Simulation summary

Crystal  Symmetry  experimental value  Functional  Average volume per atom [Å³ per atom]
BiCrBr₆  C2, no. 5  -  r2SCAN+U+rVV10  31.2
Tl₂UF₇  C2/c, no. 15  -  r2SCAN+U  17.9
Yb₃P₂S₈  P-3m1, no. 164  -  r2SCAN+rVV10  26.5
C14H10O2N2Cl2  P-1  volume = 10.95 Å³/atom (296 K, diffraction)  r2SCAN+rVV10  10.3
Li₆Bi₂O₇  P2₁/c, no. 14  -  r2SCAN  11.6
WO₃  P-42₁m, no. 113  WO3 (P21/c): volume = 13.24 Å³/atom (diffraction)  r2SCAN  14.3
PbCeCuS₄  P2₁/m, no. 11  -  r2SCAN  21.6
Ca4Ag2Au5  P2/m  -  r2SCAN  23.3
CsTlO  C2/m, no. 12  -  r2SCAN+rVV10  27.4
Ba₄As  Fdd2, no. 43  -  r2SCAN+rVV10  55.3
Zr₃RhN  Cmcm, no. 63  -  r2SCAN  16.9
SrCaCdAs₂  Cmc2₁, no. 36  -  r2SCAN+rVV10  26.3